Computed values

We ran r²SCAN+D3(BJ) on magnesium-site indium (InMg) in Rb3MgH5 in I4/mcm (1 in every 4 substituted) and found that its calculated widest gap near the Fermi level is 3.252 eV and its calculated gap between filled and empty levels is 0.000 eV.
We ran hybrid DFT (HSE06) on selenium-site phosphorus (PSe) (next to 1 Cu) in CsLa2CuSe4 in Cmcm (1 in every 16 substituted) and found that its calculated widest gap near the Fermi level is 1.550 eV and its calculated gap between filled and empty levels is 0.000 eV.
We ran PBEsol+D3(BJ) on silver-site cadmium (CdAg) in AgInSiSe4 in I-4 (x_Cd = 20%) and found that its calculated widest gap near the Fermi level is 1.083 eV and its calculated gap between filled and empty levels is 0.000 eV.
We ran DFT (LDA) on sulfur-site bromine (BrS) (next to 2 Cd and 2 Zn) in Mg2CdZn3S6 in Cm (1 in every 12 substituted) (remark: doubtful: the moment doesn't fit the electron count, so bands are partly filled on this k-mesh) and found that its calculated widest gap near the Fermi level is 1.641 eV and its calculated gap between filled and empty levels is 0.000 eV.
When O1-nickel dioxide in P-3m1 is calculated with rev-vdW-DF2, the calculated widest gap near the Fermi level is 0.723 eV and the calculated gap between filled and empty levels is 0.723 eV.
We ran HISS on oxygen-site fluorine (FO) (4-fold site) in lanthanum orthoantimonate in C2/c (1 in every 16 substituted) and found that its calculated widest gap near the Fermi level is 2.188 eV, its calculated gap between filled and empty levels is 1.689 eV, its net spin moment of the cell is 1 μB and its largest spin moment on one atom is 0.176 μB.
We ran DFT (PBEsol) on ordered GaP0.25As0.75 in Pm and found that its calculated widest gap near the Fermi level is 0.703 eV and its calculated gap between filled and empty levels is 0.703 eV. In the lab, GaP0.25As0.75 (alloy, F-43m) shows a band gap of 1.72 eV (film, photoluminescence).
When CdZn5O6 in P31m is calculated with hybrid DFT (HSE06), the calculated widest gap near the Fermi level is 2.106 eV and the calculated gap between filled and empty levels is 2.106 eV.
We ran evGW@r²SCAN on AgCd2GaS2Se2 in Cm and found that its calculated widest gap near the Fermi level is 0.911 eV and its calculated gap between filled and empty levels is 0.911 eV.
When arsenic-site tin (SnAs) in In2Al2P3As in Cm (1 in every 4 substituted) is calculated with DFT (LDA), the calculated widest gap near the Fermi level is 0.314 eV and the calculated gap between filled and empty levels is 0.000 eV.
When oxygen-site fluorine (FO) (3-fold site) in beta-cobalt sulphate (1 in every 32 substituted) is calculated with hybrid DFT (HSE06) (remark: not the ground state), the calculated widest gap near the Fermi level is 3.277 eV, the calculated gap between filled and empty levels is 0.020 eV, the net spin moment of the cell is 23 μB and the largest spin moment on one atom is 2.701 μB.
We ran DFT (r2SCAN) on copper-site arsenic (AsCu) in chalcopyrite copper aluminium diselenide (x_As = 12.5%) and found that its calculated widest gap near the Fermi level is 1.055 eV and its calculated gap between filled and empty levels is 1.055 eV. As measured, undoped CuAlSe2 (I-42d) has a band gap of 2.5 eV (optical absorption and thermoreflectance).
When Ba3AlN3 in P6_3/m is calculated with GW (G₀W₀@r²SCAN), the calculated widest gap near the Fermi level is 0.489 eV and the calculated gap between filled and empty levels is 0.489 eV.
We ran hybrid DFT (HSE06) on Sc3In2AlN6 in Amm2 and found that its calculated widest gap near the Fermi level is 1.934 eV and its calculated gap between filled and empty levels is 1.934 eV.
We ran r²SCAN+D3(BJ) on InGa4Al3As8 in Pm and found that its calculated widest gap near the Fermi level is 1.189 eV and its calculated gap between filled and empty levels is 1.189 eV.
When 4H-zinc(II) sulfide is calculated with B3PW91, the calculated widest gap near the Fermi level is 3.719 eV and the calculated gap between filled and empty levels is 3.719 eV. Experiment gives ZnS (P63mc) a band gap of 3.85 eV (4H).
We ran GFN1-xTB (tight binding) on a neutral Ge-on-Si antisite (site 1 of 5) in Sn2Si5Ge7 in P1 (28-atom cell) and found that its calculated widest gap near the Fermi level is 0.354 eV and its calculated gap between filled and empty levels is 0.354 eV.
We ran hybrid DFT (HSE06) on a neutral C vacancy (2-fold site) in PbC4O4 in I41/amd (36-atom cell) and found that its calculated widest gap near the Fermi level is 2.982 eV, its calculated gap between filled and empty levels is 2.982 eV, its net spin moment of the cell is 2 μB and its largest spin moment on one atom is 0.695 μB.
When barium-site strontium (SrBa) in barium azide in P2_1/m (1 in every 4 substituted) is calculated with EV93, the calculated widest gap near the Fermi level is 4.216 eV and the calculated gap between filled and empty levels is 4.216 eV.
We ran BEEF-vdW on Mg2BeCd3Te6 in P3m1 and found that its calculated widest gap near the Fermi level is 1.041 eV and its calculated gap between filled and empty levels is 1.041 eV.
We ran RS-DDH on iridium pernitride in P2_1/c and found that its calculated widest gap near the Fermi level is 0.745 eV and its calculated gap between filled and empty levels is 0.745 eV.
When GaSi3C3N in Pm is calculated with B3PW91, the calculated widest gap near the Fermi level is 4.050 eV and the calculated gap between filled and empty levels is 4.050 eV.
We ran TASK on aluminum-site magnesium (MgAl) (site 4 of 4) in Ga4Al4AsSb7 in Cm (1 in every 12 substituted) and found that its calculated widest gap near the Fermi level is 1.016 eV and its calculated gap between filled and empty levels is 0.000 eV.
We ran hybrid DFT (HSE06) on a neutral vacant lead site (VPb) (site 1 of 4) in Pb7S2Se5 in C2/m (42-atom supercell) and found that its calculated widest gap near the Fermi level is 0.794 eV and its calculated gap between filled and empty levels is 0.000 eV.
When a neutral Li interstitial in Rb2AuCl in R-3m (28-atom cell) is calculated with optB86b-vdW, the calculated widest gap near the Fermi level is 2.636 eV and the calculated gap between filled and empty levels is 0.000 eV.
We ran hybrid DFT (HSE06) on MgPb3S3Se in P1 and found that its calculated widest gap near the Fermi level is 1.295 eV and its calculated gap between filled and empty levels is 1.295 eV.
We ran revM11 on zinc-site mercury (HgZn) in ZnSnAsSb in Cc (1 in every 8 substituted) and found that its calculated widest gap near the Fermi level is 3.845 eV and its calculated gap between filled and empty levels is 3.845 eV.
We ran RS-DDH on a neutral Mo-on-W antisite (next to 3 Se and 3 Te) in W3MoSe4Te4 in P-6m2 (48-atom cell) and found that its calculated widest gap near the Fermi level is 0.910 eV and its calculated gap between filled and empty levels is 0.910 eV.
When selenium-site silicon (SiSe) (site 1 of 3) in Ag3PSe4 in Pmn2_1 (x_Si = 6.25%) is calculated with DD-PBE0, the calculated widest gap near the Fermi level is 0.904 eV and the calculated gap between filled and empty levels is 0.904 eV.
We ran hybrid DFT (HSE06) on cristobalite-type germanium oxide in P4_12_12 and found that its calculated widest gap near the Fermi level is 5.466 eV and its calculated gap between filled and empty levels is 5.466 eV. In the lab, GeO2 (rutile, P42/mnm) shows a band gap of 4.6 eV.
When arsenic-site selenium (SeAs) in BaMgAsH in P3m1 (1 in every 9 substituted) is calculated with hybrid DFT (HSE06), the calculated widest gap near the Fermi level is 2.342 eV and the calculated gap between filled and empty levels is 0.000 eV.
We ran B3LYP on germanium-site niobium (NbGe) in ilmenite-type zinc metagermanate (x_Nb = 12.5%) and found that its calculated widest gap near the Fermi level is 3.356 eV, its calculated gap between filled and empty levels is 1.060 eV, its net spin moment of the cell is 1 μB and its largest spin moment on one atom is 0.554 μB.